We ran SCAN+rVV10 on tetragonal Ba2In2O5 (barium indium oxide) (space group P4/mmm) and found that its cell volume per atom is 16.3 A^3/atom. In experiments on Ba2In2O5 (Ima2), the volume is 16.97 Å³/atom (diffraction).
When monoclinic Ga2S5 (gallium sulfide) (space group C2/m) is calculated with HSE06+D3(BJ), the K_0 is 27 GPa.
We ran PET-OMat-S (machine-learned potential) on wurtzite CdS (space group P63mc) (-1.5% uniaxial strain along [1-100]) and found that its mean κ_lat (T = 300 K) is 14.53 W/mK, its lattice thermal conductivity perpendicular to the c axis at 300 K is 13.90 W/mK, its c-axis lattice thermal conductivity at 300 K is 15.78 W/mK and its mean phonon thermal conductivity κ_ph at 300 K, excluding phonon-isotope scattering is 15.23 W/mK. As measured, unstrained CdS (P63mc) has a thermal conductivity of 20 W/(m K) (300 K). As measured, unstrained CdS (greenockite, P63mc) has a thermal conductivity of 14 W/(m K) (in the basal plane). As measured, unstrained CdS (wurtzite, P63mc) has a thermal conductivity of 0.2 W/(cm K) (along c).
When orthorhombic intermetallic Ti2Co2Ag (space group Immm) is calculated with r2SCAN+rVV10, the cell volume per atom is 14.2 A^3/atom.
We ran HISS on rhombohedral intermetallic Ca2Co3Au (space group R-3m) (-1% isotropic strain within the (10-10) plane) and found that its D(E) averaged from about 0.2 eV below to about 0.2 eV above E_F is 0.277 states/eV per atom, its spin polarization near the Fermi level is 6.01 % and its highest spin moment of any atom is 1.924 μ_B.
When cubic Hf3SnC (hafnium tin carbide) (space group Pm-3m) is calculated with MS0, the formation energy is -0.47 eV/atom.
We ran DFT (r2SCAN) on monoclinic Ca2ZnCd3Ga2Al2 (space group C2) (+1.5% shear deformation between [001] and [010]) and found that its wavenumber of the lowest-lying optical phonon at the Brillouin zone centre (negative if imaginary) is 53.43 cm-1.
When tetragonal ordered In0.2Al0.8Sb (space group I-4) is calculated with DFT (LDA) (remark: without LO-TO splitting), the top zone-centre optical mode is 317 cm-1.
When BiOF (space group R-3m) (on the lattice of ErOF) is calculated with MACE-MPA-0+D3(BJ) (machine-learned potential), the wavenumber of the lowest-lying optical phonon at the Brillouin zone centre (negative if imaginary) is 66.32 cm-1.
When orthorhombic BaGeF4 (space group Amm2) is calculated with EV93, the direction-averaged optical dielectric constant is 2.560 and the mean long-wavelength refractive index is 1.600.
When cubic intermetallic Sc2CdGa (space group Fm-3m) (cell parameters taken from Sc2ZnGa) is calculated with hybrid DFT (HSE06), the D(E) averaged from about 0.2 eV below to about 0.2 eV above E_F is 0.499 states/eV per atom and the average v_F is 4.258 10⁵ m/s.
We ran PBEsol+SOC on orthorhombic intermetallic VFeRhPt (space group Pmmm) (remark: doubtful) and found that its magnetic moment per atom is 0.43 μ_B/atom.
We ran HISS on monoclinic Au3Sn6BiSb2 (gold tin bismuth antimonide) (space group C2/m) (-1.5% axial strain in the [001] direction) and found that its D(E) averaged from about 0.4 eV below to about 0.4 eV above E_F is 0.373 states/eV per atom, its strain energy per atom is 0.931 meV/atom and its uniaxial tensile stress (negative in compression) is -0.887 GPa.
When tetragonal Ba4PbTe5 (barium lead telluride) (space group I4/mmm) is calculated with PET-OMat-S (machine-learned potential), the wavenumber of the lowest-lying optical phonon at the Brillouin zone centre (negative if imaginary) is -58.48 cm-1.
When orthorhombic ordered AlAs0.25P0.75 (space group Pmm2) is calculated with DFT-PBEsol, the formation energy is -0.54 eV/atom.
We ran DFT (r2SCAN) on pyrite-type PtSb2 (space group Pa-3) (-1.5% isotropic strain within the (001) plane) and found that its wavenumber of the lowest-lying optical phonon at the Brillouin zone centre (negative if imaginary) is 80.47 cm-1.